Computed values

hexagonal close-packed Ag, relaxed from hcp
functional: SCAN
atomic volume: 17.1 Å³/atom
measured: volume 17.81 Å³/atom (diffraction)

orthorhombic Au-In compound AuIn (space group Cmmm, #65), pressure: 4.5 GPa
functional: PBE
atomic volume: 20.2 Å³/atom

BaSrTi2O6 (space group Pmm2)
functional: PET-OMat-S+D3(BJ) (machine-learned potential)
remark: doubtful: the cell's symmetry or starting geometry may have kept it from a lower structure
atomic volume: 12.5 Å³/atom

Zn2SSe (space group P3m1), +1% biaxial strain in the (0001) plane
functional: Stillinger-Weber (force field)
atomic volume: 21.7 Å³/atom